Experimentally, bulk AgGa0.5In0.5Se2 (alloy, I-42d) has a band gap of 1.4 eV (optical transmission edge).
Q: What does HSE06@PBE give for the (100) surface of Ag2InGaSe4 [I-4] (9.0 Å film)?
A: The calculated direct band gap is 1.629 eV.

Task: estimate the LAK result for ZrMoS4 [P-6m2] (remark: doubtful).
Answer: near-Fermi-level density of states (DOS, window half-width ≈ 0.4 eV) 0.146 states/eV per atom

Q: What does r2SCAN meta-GGA give for the point defect Sb_Ge (site 2 of 2) in ZrHfGe2O8 [C2] (1 out of 4)?
A: The lattice parameter a is 7.043 Å, the b lattice parameter is 10.54 Å, the c-axis lattice parameter is 4.974 Å, the average bond length at the dopant site (4 nearest neighbors) is 1.999 Å and the relative change in volume per atom is 3.797 %.

Q: What does RPBE give for the Ti2GeSi3 (1 0 0) surface [C2] (4.2-Å-thick slab)?
A: The calculated VBM–CBM gap is 0.0 eV.